Computed values

Formula, Space group, Case, Theory, Result, lab value
TiFe6Ge6, "P6/mmm, hexagonal", -, PET-OMat-S (machine-learned potential), volume 13 Å³ per atom, volume = 13.37 Å³/atom (diffraction)
Zn2InGaO5, "P6_3/mmc, hexagonal", "(0001) biaxial strain, ε_∥ = +4.5%, ε_⊥ = 0", SevenNet-l3i5 (machine-learned potential), "energy relative to the unstrained cell 45.17 meV/atom; mean in-plane stress, positive in tension 11.73 GPa", -
CuCoNbO4, "P4_122, tetragonal", -, DFT (r2SCAN), "theoretical gap between filled and empty bands at the mesh's k-points, which can be wider than the band gap (0 if under 0.1 eV) 0.44 eV", -
AlBNSb, "Pmm2, orthorhombic", -, PBE+D3(BJ), density of states within about 0.2 eV of the Fermi level 0.243 states/eV per atom, -
ordered In0.25Ga0.75Te0.25Se0.75, "P3m1, trigonal", under biaxial strain of +1% in the (0001) plane, PBE+D3(BJ), lattice constant a 3.945 Å; lattice constant c 16.20 Å; density 5.237 g/cm³; mean distance to the nearest neighbour 2.555 Å; shortest distance from Se to its first shell of neighbours 2.529 Å; longest distance from Se to its first shell of neighbours 2.534 Å, -
Zr4CrC2N3, "I4/mmm, tetragonal", -, LDA (VWN), theoretical band gap 0.0 eV, -
Ti2TaCu3, "P3m1, trigonal", -, MS2, volume 15 Å³ per atom, -
In2GaN3, "Cm, monoclinic", under biaxial strain of -1.5% in the (010) plane, DFT-PBEsol, longest distance from In to its first shell of neighbours 2.175 Å; strain normal to the (010) plane 1.316 %, -